DFT results

NdRh2As (Cmcm) by r2SCAN -> E_form -0.97 eV per atom
Al24RuB7N32 (P1) by r2SCAN -> E_form -1.29 eV per atom
Al10Ge2O19 (Pm) by r2SCAN -> E_form -2.95 eV per atom
trigonal Al2Mg2Se4S (P-3m1) by r2SCAN+rVV10 -> E_form -1.24 eV per atom
monoclinic Sc31GaO64 (Cm) by r2SCAN -> E_form -3.09 eV per atom
tetragonal GaMnCo2 (P4/mmm) by r2SCAN -> E_form -0.19 eV per atom; vs observed: GaMnCo2 (Fm-3m): formation enthalpy -120 kJ/mol (powder, 298 K, high-temperature direct synthesis calorimetry)
monoclinic CdLiRbO2 (C2/m) by r2SCAN -> E_form -1.47 eV per atom
orthorhombic NiYGe2 (Cmcm) by r2SCAN -> E_form -0.74 eV per atom
monoclinic LaC2IO6 (C2/c) by r2SCAN+rVV10 -> E_form -1.86 eV per atom
monoclinic Al4P6S18 (C2) by r2SCAN+rVV10 -> E_form -0.63 eV per atom
trigonal Al2ErSi2 (P-3m1) by r2SCAN -> E_form -0.40 eV per atom
orthorhombic CrScB4 (Pbam) by r2SCAN -> E_form -0.74 eV per atom
monoclinic W8Ti8AuTl7O40F8 (Cm), NSP calculation by r2SCANh -> E_form -2.52 eV per atom
orthorhombic FeLuO3 by r2SCAN -> E_form -2.78 eV per atom
triclinic Zn16ZrGe15As8P24 (P1) by r2SCANh -> E_form -0.29 eV per atom
Co6Ge2B (Amm2) by r2SCAN -> E_form -0.03 eV per atom